{"compound": "L12 FePd₃", "space_group": "No. 221", "system": "+3% biaxial strain in the (110) plane", "method": "PBEsol", "density of states within about 0.2 eV of the Fermi energy [states/eV per atom]": 0.915, "mean Fermi velocity ⟨vF⟩ [10⁵ m/s]": 2.911, "spin polarisation near the Fermi level [%]": -49.23, "largest atomic spin magnetic moment [μ_B]": 3.359, "E_strained − E_unstrained [meV per atom]": 26.39, "mean in-plane stress (negative in compression) [GPa]": 9.643, "measured": "unstrained FePd3 (ordered AuCu3 type, Pm-3m): ordered moment 2.73 μB (for Fe)"}
{"compound": "CsCl-type FeV", "system": "-3% biaxial strain in the (001) plane, other dimensions held", "method": "rSCAN", "remark": "doubtful", "density of states within about 0.2 eV of the Fermi energy [states/eV per atom]": 0.916, "mean Fermi velocity ⟨vF⟩ [10⁵ m/s]": 3.605, "spin polarisation near the Fermi level [%]": 41.02, "largest atomic spin magnetic moment [μ_B]": 2.034, "E_strained − E_unstrained [meV per atom]": 18.53, "mean in-plane stress (negative in compression) [GPa]": -9.438, "measured": "unstrained FeV (Pm-3m): ordered moment 0.9 μB (for Fe, ordered alloy, sublattice average, slight atomic disorder, neutron diffraction)"}
{"compound": "MnP-type PdSi", "space_group": "Pnma", "method": "PBEsol", "density of states within about 0.2 eV of the Fermi energy [states/eV per atom]": 0.276}
{"compound": "kotulskite (PdTe)", "method": "r²SCAN", "density of states within about 0.2 eV of the Fermi energy [states/eV per atom]": 0.515, "mean Fermi velocity ⟨vF⟩ [10⁵ m/s]": 5.793}
{"compound": "rhenium boride (ReB₂)", "space_group": "No. 166", "system": "-0.8% biaxial strain in the (10-10) plane", "method": "BEEF-vdW", "density of states within about 0.2 eV of the Fermi energy [states/eV per atom]": 0.293, "E_strained − E_unstrained [meV per atom]": 2.661, "mean in-plane stress (negative in compression) [GPa]": -5.790}
{"compound": "Zr-Ru-Ga compound ZrRu₄Ga₃", "space_group": "No. 123", "method": "LDA (VWN)", "density of states within about 0.2 eV of the Fermi energy [states/eV per atom]": 0.790}
{"compound": "ordered Sn₀.₅Ge₀.₂Si₀.₃", "space_group": "No. 44", "method": "rSCAN", "density of states within about 0.2 eV of the Fermi energy [states/eV per atom]": 0.078}
{"compound": "V-Pt-Ga compound VPtGa₂", "space_group": "No. 123", "method": "r²SCAN-L", "density of states within about 0.2 eV of the Fermi energy [states/eV per atom]": 0.673, "mean Fermi velocity ⟨vF⟩ [10⁵ m/s]": 3.382}
{"compound": "Y-Ti-Pt-Pd compound YTiPtPd", "space_group": "No. 216", "system": "on the lattice of YScPtPd", "method": "MS2", "density of states within about 0.2 eV of the Fermi energy [states/eV per atom]": 1.143, "mean Fermi velocity ⟨vF⟩ [10⁵ m/s]": 3.162}
{"compound": "V4CN", "space_group": "P-3m1", "system": "on the lattice of Ta4CN", "method": "PBEsol", "density of states within about 0.2 eV of the Fermi energy [states/eV per atom]": 0.866, "free-carrier plasma energy averaged over all directions [eV]": 2.757, "Drude plasma frequency for light polarized in the basal plane [eV]": 2.884, "Drude plasma frequency for light polarized along c [eV]": 2.483, "mean ρ0 × λ over crystal directions [10⁻¹⁶ Ω m²]": 15.10, "resistivity–mean free path product in the basal plane [10⁻¹⁶ Ω m²]": 13.02}
{"compound": "ordered Si₀.₅Ge₀.₁Sn₀.₄", "space_group": "No. 160", "system": "at 2 GPa", "method": "PBEsol", "density of states within about 0.2 eV of the Fermi energy [states/eV per atom]": 0.030}
{"compound": "Nb2N", "space_group": "P42/mnm", "method": "SCAN", "density of states within about 0.2 eV of the Fermi energy [states/eV per atom]": 0.690}
{"compound": "magnesium nickel nitride (Mg₂NiN₂)", "space_group": "No. 12", "system": "+1.5% biaxial strain in the (001) plane", "method": "PBEsol", "density of states within about 0.2 eV of the Fermi energy [states/eV per atom]": 0.221, "E_strained − E_unstrained [meV per atom]": 3.977, "mean in-plane stress (negative in compression) [GPa]": 3.552}
{"compound": "Cr-Ga compound Cr₃Ga", "space_group": "No. 225", "method": "HSE12", "density of states within about 0.2 eV of the Fermi energy [states/eV per atom]": 0.367, "spin polarisation near the Fermi level [%]": 1.86, "largest atomic spin magnetic moment [μ_B]": 3.848}
{"compound": "PtAg5", "space_group": "Cmmm", "method": "LDA", "density of states within about 0.2 eV of the Fermi energy [states/eV per atom]": 0.279}
{"compound": "Mo2SSe2Te", "space_group": "P3m1", "method": "rev-vdW-DF2", "density of states within about 0.2 eV of the Fermi energy [states/eV per atom]": 0.428}